Formula	Space group	Case	Theory	Remark	Result	experiment
Au4O3S3	C2	+2% biaxial strain in the (001) plane	DFT (LDA)	-	V/N 17 Å3/atom	-
CoFe	R-3m	-0.75% uniaxial strain along [0001]	DFT-PBEsol	-	V/N 11 Å3/atom	unstrained CoFe (Pm-3m): volume = 11.66 Å³/atom (diffraction)
TiNi	P4/nmm	-	revPBE	-	theoretical energy gap 0.0 eV	TiNi (austenite, Pm-3m): band gap = 0 eV (metallic, no gap)
T′-phase lanthanum copper oxide	-	[100], [001] shear strain component = +2.25%	DFT-PBEsol	doubtful	DOS within ~0.2 eV of E_F 0.132 states/eV per atom	-
CsAlSiO₄	P6₃, No. 173	-	SevenNet-l3i5 (machine-learned potential)	without LO-TO splitting	ω_max(Γ) 1050 cm^-1	-
silicon(IV) oxide	P3₁21, No. 152	biaxial ε_∥ = +2.4%, (0001) plane	DFT-PBEsol	-	softest optical mode frequency at q = 0 (negative if unstable) 105.9 cm^-1; mean clamped-ion dielectric constant 2.436; static refractive index n(0) averaged over directions 1.561; extraordinary minus ordinary refractive index 0.001	unstrained SiO2 (quartz, P3121): refractive index = 1.544 (at 589 nm, birefringent), size of the birefringence = 0.009 (amethyst quartz); unstrained SiO2 (α-quartz, P3121): electronic permittivity = 2.4
W₂MoSi₆	C2/m, No. 12	biaxial ε_∥ = +1.5%, (001) plane	DFT-PBEsol	-	DOS within ~0.2 eV of E_F 0.101 states/eV per atom; elastic strain energy 9.671 meV atom⁻¹; direction-averaged in-plane stress σ_ip (positive for tension) 7.543 GPa	-
Cd₇S₄Se₃	R3m, No. 160	-	DFT-PBEsol	-	hole effective mass (harmonic mean over directions) 0.266 m₀	-
zinc monoxide	-	-	DFT-PBEsol	-	theoretical lowest direct band-gap energy E_dir 0.694 eV	band gap = 3.2 eV (wurtzite)
CoNi₂F₆	P4₂/mnm, No. 136	-	DFT-r2SCAN	-	largest local magnetic moment (spin contribution) 2.750 Bohr magnetons	-
FePt	Pm-3m	on the lattice of FeNi	DFT-PBEsol	-	magnetic moment 1.5 Bohr magnetons per atom	unstrained FePt (L1_0, P4/mmm): saturation moment per atom = 1.7 μB (approximate value, magnetometry)
diniobium pentoxide	Pbam, No. 55	-	DFT-PBEsol	-	heat of formation -2.7 eV atom⁻¹	Nb2O5 (phase not stated): formation enthalpy = -462.96 kcal/mol, or -2.868 eV/atom (298 K)
NiAgCu₄Al₂	R3m, No. 160	+1.6% [112̄0] uniaxial strain	EAM (force field)	-	elastic strain energy -0.170 meV atom⁻¹; uniaxial stress (+ tensile, − compressive) 0.009 GPa	-
gallium monoarsenide	-	-	GW (G0W0 from PBE)	-	theoretical lowest direct band-gap energy E_dir 1.585 eV	band gap = 1.42 eV (cubic, direct)
Hf₃CN₂	P2₁/m, No. 11	biaxial ε_∥ = -2%, (001) plane	BLYP	-	DOS within ~0.4 eV of E_F 0.254 states/eV per atom	-
CuAlGeSe₄	I4̄, No. 82	biaxial ε_∥ = +1%, (100) plane	vdW-DF-C09	-	hole effective mass (harmonic mean over directions) 0.285 m₀	-
h-MgO	P63/mmc	-2.4% biaxial strain in the (11-20) plane	SCAN	-	elastic strain energy 8.597 meV atom⁻¹; direction-averaged in-plane stress σ_ip (positive for tension) -4.996 GPa	-
ZrTaF₆	I4/mmm, No. 139	in the unit cell of ZrVF₆	DFT-PBEsol	-	DOS within ~0.4 eV of E_F 0.678 states/eV per atom	-
Al₂Ga₂SiO₈	C2/m, No. 12	+0.8% [100] uniaxial strain	DFT-PBEsol	-	hole effective mass (harmonic mean over directions) 3.506 m₀; elastic strain energy 0.250 meV atom⁻¹; uniaxial stress (+ tensile, − compressive) 1.274 GPa	-
Ag₂MgHgAs₂S₆	P1, No. 1	-	DFT-r2SCAN	-	distance from S to its farthest first-shell neighbor 2.887 Å	-
zinc silicon nitride	R3m, No. 160	-1.5% [112̄0] uniaxial strain	DFT-PBEsol	-	elastic strain energy 1.998 meV atom⁻¹; uniaxial stress (+ tensile, − compressive) -4.012 GPa	-
WMoS₄	P6̄m2, No. 187	biaxial ε_∥ = +2%, (0001) plane	GFN1-xTB (tight binding)	doubtful: it relaxed to a cell whose proportions differ from the given one's by over 8%; without LO-TO splitting	ω_max(Γ) 431 cm^-1	-
Ge₄S₂SeTe	Pm, No. 6	biaxial ε_∥ = +1%, (001) plane	DFT-PBE	-	electron effective mass 0.24 m₀	-
Nb	Im-3m	-	DFT-r2SCAN	-	V/N 18 Å3/atom	volume = 18.56 Å³/atom (diffraction)
CdZn3S4	Pm	-2.4% biaxial strain in the (100) plane, other dimensions held	PET-OMat-S (machine-learned potential)	-	elastic strain energy 12.18 meV atom⁻¹; direction-averaged in-plane stress σ_ip (positive for tension) -3.960 GPa	-
AgNiPBr	R3m, No. 160	P = 4.5 GPa	DFT-PBE	-	cell length a 3.393 Å; unit-cell parameter c 21.39 Å; crystal density 6.482 g cm⁻³; average nearest-neighbor distance 2.424 Å; ⟨d_NN⟩ (P site, 3-fold coordination) 2.263 Å	-
In2ZrN2S2	P-6m2	-	PET-OMAD-S (machine-learned potential)	-	V/N 17 Å3/atom	-
BaSrHfTiO6	Pmmm	-	DFT-PBEsol	-	theoretical energy gap 2.4 eV	-
NbWAl10	P312	+1.5% biaxial strain in the (0001) plane	DFT-PBE	-	V/N 16 Å3/atom	-
Cd₂Zn₂S₃Se	P3m1, No. 156	-	PET-OMat-S (machine-learned potential)	-	elastic constant C44 19.67 GPa; Poisson's ratio (Voigt–Reuss–Hill average) 0.324; isotropic aggregate V_P 4.334 km/s; transverse wave speed c_T in a polycrystalline solid 2.211 km/s; Θ_D (elastic) 255.6 K	-
In₃GaP₄	R3m, No. 160	biaxial ε_∥ = -0.8%, (0001) plane	DFT-PBEsol	-	electron effective mass 0.07 m₀	-
Sr₄GeBr₄	P4̄3m, No. 215	-	DFT-r2SCAN	-	theoretical lowest direct band-gap energy E_dir 0.434 eV	-